Q: What does r²SCAN give for GaVO4 in I-4?
A: The ΔE_f is -2.3 eV/atom.

Task: estimate the PET-MAD-S 1.6 (machine-learned potential) result for In4P3Sb in Pmm2 (on the lattice of In4As3Sb) (remark: without LO-TO splitting).
Answer: highest phonon wavenumber at q = 0 (without LO–TO splitting) 291 cm-1

Q: What does PET-OMat-S (machine-learned potential) give for Tl2In3P3S3 in No. 6?
A: The ΔE_f is -0.2 eV/atom.

Task: estimate the r2SCAN+D3(BJ) result for ZnGa2Se4 in P-42m.
Answer: average volume per atom 24 Å^3/atom

Task: estimate the r²SCAN result for IrRhCdAl in No. 216.
Answer: near-Fermi-level density of states (DOS, window half-width ≈ 0.2 eV) 0.289 states/eV per atom and mean carrier speed at the Fermi energy 8.089 10⁵ m/s

Task: estimate the PET-OMAD-S (machine-learned potential) result for Ga4PAsSb2 in No. 38.
Answer: ΔE_f -0.2 eV/atom

Q: What does GGA-PBEsol give for tin carbide (SnC) in No. 136 (remark: without LO-TO splitting)?
A: The highest phonon wavenumber at q = 0 (without LO–TO splitting) is 686 cm-1.

Task: estimate the HSE12s result for FrScTe2 in No. 194.
Answer: calculated bandgap 1.7 eV

Q: What does HSE give for VFeO3 in No. 161?
A: The largest local spin magnetic moment μ_spin is 4.145 μB and the mixing energy relative to Fe2O3 and V2O3 in the R-3c structure is -176.5 meV atom⁻¹.

Task: estimate the GGA-PBEsol result for IrSbP in P21/c (+3% biaxial strain in the (001) plane, other dimensions held).
Answer: ΔE vs. the undeformed cell 40.21 meV atom⁻¹ and mean biaxial stress (tension positive) 10.80 GPa

Q: What does GGA-PBEsol give for GdPd2In in Fm-3m (remark: without LO-TO splitting)?
A: The highest phonon wavenumber at q = 0 (without LO–TO splitting) is 139 cm-1.

Q: What does r²SCAN give for M'-type lutetium tantalate (+2.4% biaxial strain in the (100) plane)?
A: The maximum first-shell bond length around tantalum is 2.170 Å and the ε_⊥ (normal to the (100) plane) is -1.305 %.

Task: estimate the HSE result for Ta2Al in No. 194.
Answer: calculated bandgap 0.0 eV
Experiment gives Ta2Al (P42/mnm) a band gap of 0 eV (metallic, no gap).

Q: What does r²SCAN give for Al8NP7 in P-4m2 (at 1.5 GPa)?
A: The calculated lowest direct band-gap energy E_dir is 1.302 eV.

Q: What does HISS give for selenium (Se) in No. 4?
A: The calculated lowest direct band-gap energy E_dir is 1.433 eV.
Experiment gives Se (P3221) a smallest direct gap of 1.95 eV (at an unstated temperature).

Q: What does r²SCAN give for NaLiSrSe2 in No. 156?
A: The calculated bandgap is 3.4 eV.